Calculated properties

orthorhombic FePO₄ (ferric phosphate) (Cmcm, no. 63), no spin | r2SCAN meta-GGA | atomic volume 10 Å3/atom; vs experimental value: FePO4 (P3121): volume 13.62 Å³/atom (173 K, diffraction)
orthorhombic O₆ReW (Pmma, no. 51), +3% uniaxial strain along [100] | PET-OMAD-S (machine-learned potential) | atomic volume 14 Å3/atom
inverse spinel Zn2SnO4 (Imma) | rigid-ion Morse (force field) | atomic volume 11 Å3/atom
rhombohedral PdTi (R3̄m, no. 166) | PET-MAD-S 1.6 (machine-learned potential) | atomic volume 16 Å3/atom; vs experimental value: PdTi (Pm-3m): volume 16.08 Å³/atom (diffraction)
CaZrAg2Pb2 (P-62m), at 6 GPa | PET-MAD-S 1.6 (machine-learned potential) | atomic volume 22 Å3/atom
cubic RbGeI₃ (rubidium germanium iodide) (Pm3̄m, no. 221) | r2SCAN meta-GGA | atomic volume 42 Å3/atom; vs experimental value: volume 43.07 Å³/atom (diffraction)
rhombohedral PtS₈Sn₃ (R3̄m, no. 166) | PET-MAD-S 1.6 (machine-learned potential) | atomic volume 23 Å3/atom
α-tin monosulfide (Pnma, no. 62) | DFT-LDA | atomic volume 23 Å3/atom; vs experimental value: volume 24.31 Å³/atom (diffraction)
KCuNbN2 (P-4m2) | DFT (PBE) | atomic volume 18 Å3/atom
rhombohedral MoNbS₆V₂ (R3, no. 146) | MACE-MPA-0 (machine-learned potential) | atomic volume 17 Å3/atom
orthorhombic Mg₂S₃SeZn₂ (Amm2, no. 38), -1% biaxial strain in the (100) plane | PET-OMat-S+D3(BJ) (machine-learned potential) | atomic volume 21 Å3/atom
tetragonal ZrSiO₄ (zirconium silicate) (P4̄2₁m, no. 113) | r²SCAN+D3(BJ)-ATM | atomic volume 10 Å3/atom; vs experimental value: ZrSiO4 (I41/amd): volume 10.97 Å³/atom (diffraction)
tetragonal BKLi₂N₂ (I4/mmm, no. 139) | PET-OMat-S (machine-learned potential) | atomic volume 12 Å3/atom
cubic AuInPd₂ (Fm3̄m, no. 225) | r2SCAN meta-GGA | atomic volume 17 Å3/atom
zinc-blende gallium phosphide | DFT-LDA | atomic volume 20 Å3/atom; vs experimental value: volume 20.24 Å³/atom (diffraction)
cubic CeNi₄Zr (F4̄3m, no. 216), +2% uniaxial strain along [111] | DFT (PBEsol) | atomic volume 14 Å3/atom
HfPbSi4N8 (Pm) | GFN1-xTB (tight binding) | atomic volume 13 Å3/atom
rhombohedral Al₂N₅Sc₃ (R3̄m, no. 166), +0.75% uniaxial strain along [11-20] | PET-OMat-S (machine-learned potential) | atomic volume 10 Å3/atom
hexagonal N₂TiW (P6̄m2, no. 187) | DFT (PBEsol) | atomic volume 10 Å3/atom
cubic Cl₃HgK (Pm3̄m, no. 221), at 2 GPa | PET-MAD-S 1.6 (machine-learned potential) | atomic volume 28 Å3/atom
wurtzite zinc oxide (P6₃mc, no. 186), -3% biaxial strain in the (0001) plane | WC | atomic volume 12 Å3/atom; vs experimental value: unstrained ZnO (P63mc): volume 11.90 Å³/atom (293 K, diffraction)
cubic Mg₃O₄Zn (Pm3̄m, no. 221), +2% biaxial strain in the (001) plane | rigid-ion Morse (force field) | atomic volume 10 Å3/atom
monoclinic Hf₃S₅Se₃Zr (Cm, no. 8), +0.5% biaxial strain in the (100) plane | PBE+D3(BJ) | atomic volume 23 Å3/atom
defect chalcopyrite CdGa2Se4 (I-4), +4.5% biaxial strain in the (001) plane | PET-OMAD-S (machine-learned potential) | atomic volume 26 Å3/atom; vs experimental value: unstrained CdGa2Se4 (I-4): volume 25.28 Å³/atom (diffraction)
tetragonal Al₁₀Ni₃Rh₂ (P4/mmm, no. 123), +1.5% biaxial strain in the (001) plane | PET-OMat-S (machine-learned potential) | atomic volume 16 Å3/atom
monoclinic HfO₈Ti₃ (C2/m, no. 12), +0.75% uniaxial strain along [001] | r2SCAN meta-GGA | atomic volume 11 Å3/atom
trigonal AlW (P3m1, no. 156) | DFT (PBEsol) | atomic volume 16 Å3/atom
B1 hafnium carbide, +2% uniaxial strain along [001] | DFT (PBE) | atomic volume 13 Å3/atom
orthorhombic NiSi₂Zr (Pmn2₁, no. 31) | DFT (PBE) | atomic volume 14 Å3/atom
trigonal C₂HfSiV₂ (P3m1, no. 156) | DFT (PBE) | atomic volume 12 Å3/atom
monoclinic Ge₂N₄Sn (Pm, no. 6), -0.75% uniaxial strain along [100] | DFT (PBE) | atomic volume 14 Å3/atom
rhombohedral Bi₄Se₃Te (R3̄m, no. 166), +2% biaxial strain in the (0001) plane | GFN1-xTB (tight binding) (remark: doubtful: it relaxed to a cell whose proportions differ from the given one's by over 8%) | atomic volume 26 Å3/atom